* Sc6GaN7 (Immm, orthorhombic): HSE06 hybrid DFT theoretical bandgap 1.28 eV
* V3Mo5 (P4/mmm, tetragonal), 16 GPa: HSE06 hybrid DFT theoretical bandgap 0.00 eV
* HfZrRh2As2 (R3m, rhombohedral), fixed HfZrRh2Sb2 cell: evGW0@r2SCAN theoretical bandgap 0.47 eV
* CuIn4Sb (C2/m, monoclinic), fixed AgIn4Sb cell: HSE06 hybrid DFT theoretical bandgap 0.00 eV
* Ta2Se (P4/nmm, tetragonal), under uniaxial strain of -2.4% in the [110] direction, other dimensions fixed: HSE06+D3(BJ) theoretical bandgap 0.00 eV; vs experiment: unstrained Ta2Se (P4/nmm): band gap 0 eV (a metal, no gap)
* Zr2Nb2CO3 (Cmmm, orthorhombic), fixed Zr2Nb2CN3 cell: HSEsol theoretical bandgap 0.00 eV
* CaAsH (P21/m), on the lattice of SrAsH: GW (G0W0@r2SCAN) theoretical bandgap 2.18 eV
* SrLaAuIn (F-43m, cubic): HSE12s theoretical bandgap 0.00 eV
* NiCoSe2 (R-3m, rhombohedral): DFT (PBEsol) theoretical bandgap 0.00 eV
* β-TiBr3 (P63/mcm): optB86b-vdW theoretical bandgap 0.00 eV
* AgBiF4 (I4_1/amd, tetragonal), (001) biaxial strain, ε = +2.4%: PBEsol+D3 theoretical bandgap 2.80 eV
* MgZnO2 (R3m, rhombohedral), (10-10) biaxial strain, ε = +2.4%: DFT (PBEsol) theoretical bandgap 1.48 eV; vs experiment: MgZnO2 (alloy, P63mc): band gap 4.5 eV (film)
* Bi2OS2 (P4/nmm, tetragonal), (001)-plane biaxial strain: +3%, cell clamped out of plane: DFT-LDA theoretical bandgap 0.85 eV; vs experiment: Bi2OS2 (P4/nmm): optical gap 0.99 eV (from a Tauc plot that assumes a direct transition, at an unstated temperature, by diffuse reflectance, on a powder)
* PdCu3 (R-3m, rhombohedral): HSE06 hybrid DFT theoretical bandgap 0.00 eV; vs experiment: PdCu3 (Fm-3m): band gap 0 eV (a metal, no gap)
* Cd3Hg2Se5 (I-4m2), +2% uniaxial strain along [100], other dimensions held: r2SCAN meta-GGA theoretical bandgap 0.21 eV
* Ba2FeO3 (Immm, orthorhombic): r2SCAN+rVV10 theoretical bandgap 0.00 eV